First-principles data

fergusonite LaNbO4 in C2/c by r²SCAN0 → high-frequency dielectric constant 4.00
cubic NiS2 by r²SCAN+D4 → elastic constant C33 199 GPa, elastic constant C44 70.8 GPa, elastic constant C66 70.8 GPa
chalcopyrite SnCdP2 by r²SCAN0 → formation energy -0.20 eV/atom; vs lab value: formation enthalpy = -0.233 eV/atom
C15 Cr2Zr by LDA → local spin moment on Cr 0.00 μB
h-MnYO3 in P63cm, No. 185 by BLYP → theoretical direct gap Eg^dir 0.81 eV; vs lab value: optical gap = 1.35 eV (powder, absorption edge)
Cr2GeC MAX phase by revPBE → atomic volume 11.5 Å³/atom
YAB (YAl3B4O12) in R32, No. 155 by SCAN → elastic constant C33 279 GPa, elastic constant C44 76.5 GPa, elastic constant C66 104 GPa; vs lab value: C33 = 270.9 GPa (295 K, ultrasonic pulse-echo), C44 = 74.9 GPa (295 K, ultrasonic pulse-echo)
Al2Be3Si6O18 in P6/mcc, No. 192 by r²SCAN+D3 → lattice parameter a 9.200 Å, lattice parameter c 9.193 Å; vs lab value: a = 9.188, c = 9.189 Å (beryl)